Ti8Mo2NiPt [I4/mmm], +1.5% biaxial strain in the (100) plane, other dimensions held / PET-OMAD-S (machine-learned potential) (remark: without LO-TO splitting) / highest zone-center phonon frequency: 267 cm⁻¹
MnHgSe2 [R-3m] / DFT (r2SCAN) (remark: without LO-TO splitting) / highest zone-center phonon frequency: 300 cm⁻¹
Zr2Se [P6_3/mmc] / vdW-DF3-opt1 / theoretical band gap: 0.00 eV
W2TaNbC4 [Pmmm] / BEEF-vdW / volume: 10.9 Å³ per atom
ZrTa3Ge4Te4 [I4mm] / LDA (VWN) / theoretical band gap: 0.00 eV
MgBe5S2Te4 [P3m1] / vdW-DF2 / volume: 22.7 Å³ per atom
NaLiCdSiS2Se2 [P1] / PET-MAD-S 1.6 (machine-learned potential) / formation energy: -1.01 eV per atom
Sc2NiBi [Amm2] / DFT (r2SCAN) (remark: without LO-TO splitting) / highest zone-center phonon frequency: 224 cm⁻¹
AuCu4 [I4/mmm] / MS-B86bl / volume: 12.6 Å³ per atom
LaCo2Ge2 [I4/mmm] / DFT-PBEsol / density of states within about 0.4 eV of the Fermi level: 0.865 states/eV per atom / highest zone-centre vibration of the computed cell: 288.0 cm⁻¹
Ca2CuO3 [Immm], +2% biaxial strain in the (100) plane / hybrid DFT (HSE06) / density of states within about 0.2 eV of the Fermi level: 0.089 states/eV per atom / energy relative to the unstrained cell: 10.98 meV/atom / mean in-plane stress, positive in tension: 6.783 GPa
BGaAlP3 [P3m1] / r2SCAN+D3(BJ) / volume: 17.4 Å³ per atom
GeHf3C3Sn [Pmm2] / hybrid DFT (HSE06) / theoretical band gap: 0.00 eV
Ga4TeS3H4 [P1] / HSE06+D3(BJ) / hole mass (harmonic mean over directions): 0.317 m_e / shear modulus (Hill average): 12.86 GPa / Young's modulus (Hill average): 31.22 GPa / highest zone-centre vibration of the computed cell: 4291 cm⁻¹ / Poisson's ratio (Hill average): 0.214
Zn3V2O8 [P-1] / Hartree-Fock / lowest optical phonon at the zone centre (negative if imaginary): 79.73 cm⁻¹
PSeCl [P3m1] / PET-OMat-S+D3(BJ) (machine-learned potential) / shear modulus (Hill average): 15.92 GPa / Young's modulus (Hill average): 39.99 GPa / elastic constant C11: 81.67 GPa / elastic constant C12: 27.16 GPa / elastic constant C13: 8.54 GPa / elastic constant C33: 30.19 GPa
EuAgBi [P6_3mc] / hybrid DFT (HSE06) / volume: 28.9 Å³ per atom [measured: EuAgBi (P63/mmc): volume 27.94 Å³/atom (diffraction)]
Na2H6GeO6 [R-3] / AM05 / theoretical band gap: 4.41 eV
NaTl2InBr4 [P2/m] / DFT-PBEsol / bulk modulus: 21 GPa
Ba4SnSiO8 [Pm] / DFT-PBEsol / volume: 18.2 Å³ per atom
HgGeCl6 [R-3] / PET-MAD-S 1.6+D3(BJ) (machine-learned potential) (remark: without LO-TO splitting) / highest zone-center phonon frequency: 310 cm⁻¹
W2GeSi3 [P4mm] / r2SCAN+SOC / volume: 13.8 Å³ per atom
InAl2PAs2 [P3m1], -1% uniaxial strain along [0001] / DFT (r2SCAN) (remark: without LO-TO splitting) / highest zone-center phonon frequency: 428 cm⁻¹
CsAg2Bi [Pmmn] / DFT (LDA) / volume: 31.6 Å³ per atom